Relaxed structures from a DFT study of AlSb (F-43m) with Si on 3.12% of the Al sites (5.4×10²⁰ cm⁻³); periodic array of neutral dopants, at the undoped r2SCAN+rVV10 lattice

They can include metastable forms, forms that only their symmetry keeps from distorting, and reference structures, such as a clean host or a free molecule. Many lattices were held, and may come from another functional.

A doped cell (31 Al, 32 Sb and 1 Si atoms), relaxed in r2SCAN on the undoped crystal's lattice:
64
Lattice="12.3163 0 0 0 12.3163 0 0 0 12.3163" pbc="T T T"
Si 0 0 0
Al 6.158 0 0
Al 9.239 3.077 0.013
Al 0 6.158 0
Al 6.158 6.158 0
Al 3.077 9.239 0.013
Sb 1.536 1.536 1.536
Sb 7.693 1.541 1.541
Sb 4.613 4.613 1.538
Sb 10.775 4.624 1.541
Sb 1.541 7.693 1.541
Sb 7.703 7.703 1.538
Sb 4.624 10.775 1.541
Sb 10.78 10.78 1.536
Al 9.239 0.013 3.077
Al 6.154 3.081 3.081
Al 12.303 3.077 3.077
Al 3.081 6.154 3.081
Al 9.236 6.163 3.081
Al 0.013 9.239 3.077
Al 6.163 9.236 3.081
Al 3.077 12.303 3.077
Sb 4.613 1.538 4.613
Sb 10.775 1.541 4.624
Sb 1.538 4.613 4.613
Sb 7.698 4.619 4.619
Sb 4.619 7.698 4.619
Sb 10.778 7.703 4.613
Sb 1.541 10.775 4.624
Sb 7.703 10.778 4.613
Al 0 0 6.158
Al 6.158 0 6.158
Al 3.081 3.081 6.154
Al 9.236 3.081 6.163
Al 0 6.158 6.158
Al 6.158 6.158 6.158
Al 3.081 9.236 6.163
Al 9.236 9.236 6.154
Sb 1.541 1.541 7.693
Sb 7.703 1.538 7.703
Sb 4.619 4.619 7.698
Sb 10.778 4.613 7.703
Sb 1.538 7.703 7.703
Sb 7.698 7.698 7.698
Sb 4.613 10.778 7.703
Sb 10.775 10.775 7.693
Al 3.077 0.013 9.239
Al 0.013 3.077 9.239
Al 6.163 3.081 9.236
Al 3.081 6.163 9.236
Al 9.236 6.154 9.236
Al 6.154 9.236 9.236
Al 12.303 9.239 9.239
Al 9.239 12.303 9.239
Sb 4.624 1.541 10.775
Sb 10.78 1.536 10.78
Sb 1.541 4.624 10.775
Sb 7.703 4.613 10.778
Sb 4.613 7.703 10.778
Sb 10.775 7.693 10.775
Sb 1.536 10.78 10.78
Sb 7.693 10.775 10.775
Al 3.077 3.077 12.303
Al 9.239 9.239 12.303
